| formula | symmetry | functional | K$_0$ [GPa] | lab value |
|---|---|---|---|---|
| germanium telluride (GeTe) | Pnma, No. 62 | r2SCAN+D4 | 23 | GeTe (R3m): bulk modulus = 36.7 GPa (resonant ultrasound spectroscopy at room temperature) |